| crystal | space group | system | theory | remark | result | measured |
|---|---|---|---|---|---|---|
| MoCrO6 | Amm2 | +1.2% biaxial strain in the (001) plane | PBEsol | - | cell parameter a 6.971 Å; unit cell dimension b 5.732 Å; cell length c 5.561 Å; density 3.646 g/cm³; mean NN distance 1.688 Å; minimum first-shell coordination distance d_min of Cr 1.581 Å | - |
| Mn2Co4HgGe | R-3m | - | PBE | - | magnetization M 1.10 μ_B/atom | - |
| hafnium titanium sulfide (Hf3TiS8) | - | two-dimensional (2D) nanosheet, both in-plane lattice constants changed by -2% | PBEsol | - | VBM depth below vacuum 5.94 eV | - |
| clinoenstatite-type MgGeO3 | - | uniaxial ε_[001] = +4.5%, ε_⊥ = 0 | SevenNet-l3i5+D3(BJ) (machine-learned potential) | - | E_strained − E_unstrained 15.35 meV per atom; axial stress under uniaxial loading (tensile positive) 9.656 GPa | - |
| tetragonal intermetallic Fe9CoPd2 | P4/mmm, tetragonal | -0.75% biaxial strain parallel to (001) | PBEsol | - | computed bandgap energy 0.00 eV | - |
| TiBiSc2O6 | R32 | - | PBE | - | formation enthalpy -2.59 eV per atom | - |
| fluorite ThO2 | - | - | PBEsol+D3(BJ)-ATM | - | lowest optical phonon frequency at Γ (imaginary shown as negative) 291.2 cm^-1; one-third of the trace of the high-frequency dielectric tensor 4.914; isotropically averaged refractive index n(λ → ∞) 2.217; linear birefringence (e-ray index minus o-ray index) 0.000 | electronic permittivity = 4.7 (295 K, infrared ellipsometry), refractive index = 2.2 (thorianite, fluorite type, at 589 nm, natural mineral, index varies) |
| hexagonal MoWS2Se2 | P-6m2, hexagonal | - | PBE+D3(BJ) | - | harmonic average of the effective mass of holes over crystal directions 0.761 m_0 | - |
| hexagonal PbHgSSe | P6_3mc, hexagonal | - | rev-vdW-DF2 | - | formation enthalpy -0.27 eV per atom | - |
| rhombohedral intermetallic Fe3Co4 | R-3m, rhombohedral | +1.6% uniaxial deformation along [11-20] | LDA | - | DOS near E_F (about ±0.2 eV) 1.599 states/eV per atom; E_strained − E_unstrained 3.987 meV per atom; axial stress under uniaxial loading (tensile positive) 8.111 GPa | - |
| tetragonal CSn9 | I-4, tetragonal | - | PBEsol | - | formation enthalpy 0.23 eV per atom | - |
| FeBr2 | - | sheet, +2% biaxial strain in its plane | PBEsol | - | work function 5.19 eV | - |
| monoclinic NbS2Cl2 | C2/m, monoclinic | -3.6% uniaxial deformation along [001] | PBE | - | harmonic average of the effective mass of holes over crystal directions 2.049 m_0 | - |
| orthorhombic calcium chromium oxide (Ca2Cr2O5) | Pbam, orthorhombic | -1% biaxial strain parallel to (001) | HSE06 | not the ground state | largest atomic spin magnetic moment 2.830 μB | - |
| monoclinic molybdenum tin sulfide (MoSn2S6) | C2/m, monoclinic | - | LDA (VWN) | - | magnetization M 0.00 μ_B/atom | - |
| hexagonal niobium molybdenum nitride (NbMoN2) | P-6m2, hexagonal | under 10 GPa pressure | r2SCAN | - | cell parameter a 2.885 Å; cell length c 11.23 Å; density 8.898 g/cm³; mean NN distance 2.172 Å; minimum first-shell coordination distance d_min of Mo 2.154 Å; distance from Mo to its farthest first-shell neighbor 2.160 Å | - |
| AuAg2Sn | Fm-3m | - | PET-MAD-S 1.6 (machine-learned potential) | - | formation enthalpy 0.06 eV per atom | - |
| tetragonal tin lead oxide (SnPb3O4) | I4mm, tetragonal | +1.2% biaxial strain parallel to (001) | rev-vdW-DF2 | - | average volume per atom 19.9 Å^3/atom | - |
| monoclinic cadmium zinc oxide (CdZn5O6) | Cm, monoclinic | -1% uniaxial deformation along [100] | PBE | - | CBM effective mass 0.10 m_0 | - |
| rhombohedral Hf3SSe5 | R3, rhombohedral | +1% biaxial strain parallel to (0001) | HSE06@PBE | - | computed bandgap energy 1.45 eV | - |
| rhombohedral Si2CGe | R3m, rhombohedral | - | PBE | - | average volume per atom 15.4 Å^3/atom | - |
| trigonal Cd2SSe | P3m1, trigonal | - | PET-OMat-S (machine-learned potential) | - | bulk modulus B_0 49 GPa | - |
| monoclinic GeSi2O6 | C2, monoclinic | -4.5% biaxial strain parallel to (001) | HSE06@PBE | - | computed bandgap energy 6.76 eV | - |
| ilmenite NaBiO3 | R-3 | at 1.5 GPa | PBE | - | average volume per atom 14.7 Å^3/atom | NaBiO3 (R-3) at ambient pressure: volume = 14.31 Å³/atom (diffraction) |